Calculated properties

formula & symmetry & case & functional & remark & result & experiment \\
\hline
FeNi2Te4 & C2/m & - & DFT-r2SCAN & - & volume per atom 19.9 Å³/atom & - \\
intermetallic LaPtCu4 & F-43m, #216 & - & r2SCAN+SOC & - & E_form -0.30 eV/atom & - \\
intermetallic Y3RhIn2Al3 & P-62m, #189 & - & DFT-PBEsol & - & GH 55.63 GPa; aggregate Young's modulus Y (VRH) 137.2 GPa; elastic stiffness c11 141.1 GPa; elastic stiffness c12 45.80 GPa; elastic stiffness c13 62.52 GPa; elastic stiffness c33 149.1 GPa & - \\
Ga2Te5 & I4/m & +2.4% biaxial strain in the (001) plane, other dimensions held & DFT-r2SCAN & - & average nearest-neighbour interatomic distance 2.713 Å; shortest Ga–neighbor distance in the first coordination shell 2.656 Å; longest center-to-vertex distance in the Ga coordination polyhedron 2.656 Å & - \\
ZrLiAg & P4/nmm & - & DFT-HSE06 & - & compression modulus 52 GPa & - \\
SrGaP (strontium gallium phosphide) & P3m1, #156 & - & PET-OMat-S+D3(BJ) (machine-learned potential) & - & GH 33.05 GPa; aggregate Young's modulus Y (VRH) 80.04 GPa; elastic stiffness c11 97.19 GPa; elastic stiffness c12 28.72 GPa; elastic stiffness c13 25.19 GPa; elastic stiffness c33 69.04 GPa & - \\
Cu2CoCrO4 & C2/m & -1.2% biaxial strain in the (001) plane & DFT-PBEsol & - & net spin moment 0.00 μB per atom & - \\
Pb4SSe2Te & P4/mmm, #123 & (001)-plane biaxial strain: +1% & DFT-r2SCAN & - & volume per atom 30.8 Å³/atom & - \\
Hf4NiGe (hafnium nickel germanide) & I422, #97 & - & DFT-r2SCAN & - & crystal density 12.59 g cm⁻³; average nearest-neighbour interatomic distance 2.736 Å; a-axis length 6.475 Å; unit-cell edge length c 5.319 Å; mean distance d_avg of the 10 nearest atoms from the Ge site 2.751 Å & - \\
intermetallic ZrFeRhGa & F-43m, #216 & at 9 GPa & DFT-HSE06 & - & lowest zone-center optical phonon frequency (negative if imaginary) 210.6 cm-1 & - \\
MoMgSrRaO6 & F-43m, #216 & cell parameters taken from BaSrMgMoO6 & r2SCAN+D3(BJ) & without LO-TO splitting & top zone-centre optical mode 817 cm-1 & - \\
La4Sn3Ge & Cm & - & DFT-r2SCAN & - & avg. distance from Sn to its 9 NNs 3.289 Å; avg. distance from Ge to its 9 NNs 3.266 Å & - \\
intermetallic PtAu2Zn3 & P4/mmm, #123 & - & DFT-PBEsol & without LO-TO splitting & top zone-centre optical mode 196 cm-1 & - \\
Hf2InN (hafnium indium nitride) & P63/mmc, #194 & - & DFT-r2SCAN & - & lowest zone-center optical phonon frequency (negative if imaginary) 51.24 cm-1 & - \\
SnCdRbCsCl6 & R3, #146 & - & vdW-DF3-opt2 & - & E_form -1.64 eV/atom & - \\
LaFBrI & R3m, #160 & - & SevenNet-l3i5+D3(BJ) (machine-learned potential) & - & elastic stiffness c44 3.40 GPa; polycrystalline Poisson's ratio ν (Hill average) 0.310 & - \\
SnZrCl6 (tin zirconium chloride) & R-3, #148 & - & DFT-r2SCAN & doubtful & directional harmonic mean hole mass ⟨1/mh*⟩⁻¹ 1.582 m₀ & - \\
AgCd2InS4 & I-42m & -4.5% biaxial strain in the (001) plane & PET-OMat-S (machine-learned potential) & without LO-TO splitting & top zone-centre optical mode 303 cm-1 & - \\
Ca4H6BrCl & C2/m, #12 & +1.5% (010) biaxial strain, out-of-plane dimension fixed & DFT-PBEsol & without LO-TO splitting & top zone-centre optical mode 1097 cm-1 & - \\
Mo2W2Te5Se3 & Pm, #6 & - & rVV10 & - & a-axis length 6.070 Å; b-axis lattice constant 3.517 Å; unit-cell edge length c 13.98 Å; crystal density 7.981 g cm⁻³; average nearest-neighbour interatomic distance 2.659 Å; β (conventional cell) 91.17 degrees & - \\
RbGeH2 & C2, #5 & - & DFT-PBEsol & - & conduction-band effective mass 0.41 m₀ & - \\
BeSe (beryllium selenide) & P4/nmm, #129 & +1% uniaxial deformation along [100], cell otherwise fixed & HSE06+D3 & without LO-TO splitting & top zone-centre optical mode 628 cm-1 & BeSe (F-43m): highest zone-centre phonon = 501 cm⁻¹ (film, Raman scattering) \\
Cs2Hg3Ti2S8 & P-1 & - & r2SCAN+rVV10 & doubtful: it includes the strain energy of another functional's geometry & E_form -1.08 eV/atom & - \\
LaYSe4 (lanthanum yttrium selenide) & C2/m, #12 & - & WC & doubtful: it includes the strain energy of another functional's geometry & E_form -1.67 eV/atom & - \\
SmNi2P2 (samarium nickel phosphide) & Fmmm, #69 & (001)-plane biaxial strain: +3% & DFT-PBEsol & - & DOS within ~0.4 eV of EF 1.775 states/eV per atom; highest spin magnetic moment among all atomic sites 5.451 μ_B; E_strain 18.01 meV atom⁻¹; mean in-plane stress σ∥ (positive = tensile) 6.527 GPa & - \\
Lu2Mg & P63/mmc & - & SevenNet-0 (machine-learned potential) & - & compression modulus 47 GPa & - \\
InScSb2Se6 & Pm, #6 & - & DFT (LDA) & - & E_form -0.67 eV/atom & - \\
intermetallic MgTiAuLi & F-43m, #216 & - & DFT-PBEsol & without LO-TO splitting & top zone-centre optical mode 388 cm-1 & - \\
AgZn2AlO4 (silver zinc aluminum oxide) & I-42m, #121 & - & DFT-PBEsol & - & compression modulus 138 GPa & - \\
intermetallic CoPt3 & Pm-3m, #221 & (001)-plane biaxial strain: -3% & PET-OMat-S (machine-learned potential) & - & volume per atom 14.2 Å³/atom & unstrained CoPt3 (Pm-3m): volume = 14.06 Å³/atom (diffraction) \\
Pt2Co3 & R-3m & - & EAM (force field) & - & volume per atom 12.6 Å³/atom & - \\
Be2SnPbP4 (beryllium tin lead phosphide) & I-4, #82 & - & DFT-r2SCAN & - & crystal density 4.768 g cm⁻³; average nearest-neighbour interatomic distance 2.286 Å; a-axis length 5.450 Å; unit-cell edge length c 10.97 Å; mean distance d_avg of the 4 nearest atoms from the Pb site 2.600 Å & - \\